Simulation summary

formula & symmetry & theory & remark & result & experimental value \\
\hline
RbNaMg2As2 & P4mm & PBEsol & doubtful & static dielectric constant ε0 15.0 & - \\
NiRu3 & P-6m2 & r²SCAN+rVV10 & - & calculated energy band gap 0.00 eV & - \\
FeRuO3 & Amm2 & HSE06 & not the ground state; doubtful & largest single-site spin moment (m_max) 4.083 Bohr magnetons & - \\
MgBaSbF & P4/nmm & PBEsol & - & elastic tensor component C33 48.63 GPa; elastic tensor component C44 30.52 GPa; Hill-averaged Poisson ratio 0.252; polycrystalline longitudinal elastic wave velocity vl 3.905 km/s; transverse elastic wave velocity in the polycrystal 2.250 km/s; Debye temperature from elastic constants 253.7 K & - \\
AlPt3 & P-6m2 & LDA & - & average volume per atom 14.6 A^3/atom & - \\
PtNbS3Se & P3m1 & rVV10 & - & elastic tensor component C33 42.53 GPa; elastic tensor component C44 17.06 GPa; Hill-averaged Poisson ratio 0.247 & - \\
Ca2LiPSe & P4/mmm & AFQMC & - & cohesive energy of the solid 3.504 eV/atom & - \\
W2GeP & P4mm & HSE06 & without LO-TO splitting & highest optical phonon frequency at Γ 334 cm⁻¹ & - \\
NiAs-type chromium monotelluride & - & MS-PBEl & - & average volume per atom 23.5 A^3/atom & volume 21.31 Å³/atom (diffraction) \\
MgKSb & P4/nmm & PET-OMAD-S (machine-learned potential) & - & average κL at room temperature 2.763 W m-1 K-1; phonon thermal conductivity κph in the plane normal to c at room temperature 3.541 W m-1 K-1; lattice thermal conductivity κL along c at room temperature 1.206 W m-1 K-1; average lattice thermal conductivity of the isotopically pure crystal at room temperature 2.814 W m-1 K-1 & - \\
RhSrSi & P4/nmm & r2SCAN & - & density 4.871 g/cm^3; average nearest-neighbor distance ⟨dNN⟩ 2.666 Å; a 4.074 Å; cell length c 8.980 Å; average Rh-site bond length (4 nearest neighbors) 2.373 Å & - \\
dicalcium silicate (Ca2SiO4) & Fddd & LDA & - & average volume per atom 12.5 A^3/atom & Ca2SiO4 (P21/c): volume 12.38 Å³/atom (diffraction) \\